DFT (PBEsol) predicts that MgSi2 (space group R-3m) has a cell parameter a of 3.717 angstrom, a lattice constant c of 14.27 angstrom, a density of 2.348 g/cc, a mean NN distance of 2.533 angstrom, a shortest Si–neighbor distance in the first coordination shell of 2.378 angstrom and a longest Si bond length in the first coordination shell of 2.378 angstrom.
SevenNet-0 (machine-learned potential) predicts that NbO4Y (space group P2/c) (started as P2/c) has an atomic volume of 13 A^3/atom. Experimentally, NbO4Y (C2/c) has a volume of 12.36 Å³/atom (diffraction).
DFT (PBE) predicts that Al2As3GaIn3N3 (space group Cm) has a DOS near EF (about ±0.4 eV) of 0.087 states/eV per atom.
MACE-MPA-0 (machine-learned potential) gives AlCoCu (space group Pmmm) an E_f of 0.2 eV per atom.
GFN1-xTB (tight binding) predicts that AlB7N8 (space group Imm2) (remark: doubtful: it relaxed to a cell whose proportions differ from the given one's by over 8%) has an atomic volume of 11 A^3/atom.
DFT (PBEsol) predicts that Mg2Zn2SeTe3 (space group Fmm2) (-0.5% uniaxial strain along [100]) has an atomic volume of 29 A^3/atom.
DFT (PBE) gives AuCu2PdSn2 (space group Cmmm) an E_f of -0.2 eV per atom.
DFT (r2SCAN) predicts that CSiV2 (space group R-3m) (on the lattice of Ta2CSi) has a mean NN distance of 2.286 angstrom and an average distance from the V site to its 3 nearest neighbors of 2.080 angstrom.